First-principles data

| Compound | Symmetry | Case | lab value | Functional | Result |
|---|---|---|---|---|---|
| Ag2HgSiS4 | I-42m, No. 121 | - | - | HSE06 | calculated lowest direct band-gap energy E_dir 1.705 eV |
| 3R-WS2 | R3m | +4.5% shear strain between [11-20] and [0001] | unstrained WS2 (3R, R3m): smallest direct gap 2.06 eV (77 K, A exciton transition energy, exciton binding not added) | rVV10 | calculated lowest direct band-gap energy E_dir 1.752 eV |
| potassium magnesium copper sulfide (KMgCuS2) | P2/c, No. 13 | +1.5% shear strain between [001] and [010] | - | HSE06 | calculated lowest direct band-gap energy E_dir 3.704 eV |
| Bi2OS2 | P4/nmm | +2.25% shear strain between [001] and [100] | Bi2OS2 (P4/nmm): optical gap 0.99 eV (from a Tauc plot that assumes a direct transition, at an unstated temperature, by diffuse reflectance, on a powder) | HSE12+SOC | calculated lowest direct band-gap energy E_dir 0.704 eV |
| Zn4PbS4Te | R3m, No. 160 | - | - | B1WC | calculated lowest direct band-gap energy E_dir 1.577 eV |
| BaTa2As2O11 | R-3m | +1.2% biaxial strain in the (11-20) plane | - | GW (G₀W₀@HSE06) | calculated lowest direct band-gap energy E_dir 5.231 eV |
| In3BAl2Sb6 | Pmm2 | - | - | HISS | calculated lowest direct band-gap energy E_dir 0.711 eV; direction-averaged hole mass m_h (harmonic mean) 0.120 mₑ |
| Sc3SbS3 | Cm | - | - | HSE06 | calculated lowest direct band-gap energy E_dir 2.006 eV |
| brownmillerite-type In2Sr2O5 | - | - | - | DD-PBE0 | calculated lowest direct band-gap energy E_dir 3.098 eV |
| strontium calcium telluride (Sr2CaTe3) | P-3m1, No. 164 | - | - | DD-RSH-CAM | calculated lowest direct band-gap energy E_dir 3.653 eV |
| Si2ClF5 | I4mm, No. 107 | - | - | GW (G₀W₀@r2SCAN) | calculated lowest direct band-gap energy E_dir 7.763 eV |
| sodium yttrium bismuth telluride (Na2YBiTe4) | P2/m, No. 10 | -1% biaxial strain in the (100) plane | - | PBEsol | calculated lowest direct band-gap energy E_dir 1.446 eV |